First-principles data

Within r2SCAN, the (001) surface of Sc2SbO [Pmmn] is found to have a work function φ of 3.25 eV.
Within r2SCAN, a dilute V solute in Ti2Ge3Si [C2221] is found to have a V solution energy E_sol of -0.63 eV, a V solution enthalpy at saturation of 0.39 eV and a V solute misfit volume ΔV of -4.4 Å3.
Within r2SCAN+rVV10, In1 Sb1 Te2 [#160] is found to have a bulk modulus of 26 GPa.
B4 O14 Sr5 Te1 [#128] was studied in HSE06, where its computed bandgap energy equals 4.83 eV.
Mo1 O5 P1 [#85] was studied in r2SCAN+U, where its atomic volume equals 11.7 Å³ per atom. In the lab, Mo1 O5 P1 (Cc) shows a volume of 12.23 Å³/atom (300 K, diffraction).
Within r2SCAN+rVV10, AlB2-type TaB2 is found to have a magnetic moment per atom of 0.00 μB/atom.
Within r2SCAN, the (111) surface of SrCaAl4 [F-43m] is found to have a surface energy γ of 0.89 J m⁻².
Within HSE06, N2 Sc1 Ta1 [#194] is found to have a formation energy from the elements of -1.79 eV per atom.